DFT results

| compound | symmetry | system | measured | functional | result |
|---|---|---|---|---|---|
| Cu$_2$YbSi$_2$ | I4/mmm | - | - | r²SCAN+U | valence energy difference E(3+) − E(2+) -0.04 eV per ion; volume contraction on going from the divalent to the trivalent state 4.2 % |
| PtBi$_2$TeSe$_4$ | P3m1 | compare: mixture | - | PBE | V$_{atom}$ (PBE) 29.03 Å^3/atom; ΔE$_f$ (PBE) -0.359 eV per atom |
| Hg$_2$Sr | Imma | - | volume 26.81 Å³/atom (diffraction) | r2SCAN | mean atomic volume 28.5 Å^3/atom |
| SnSbTe4 | P-3m1 | - | - | r²SCAN+rVV10 | mean atomic volume 32.9 Å^3/atom |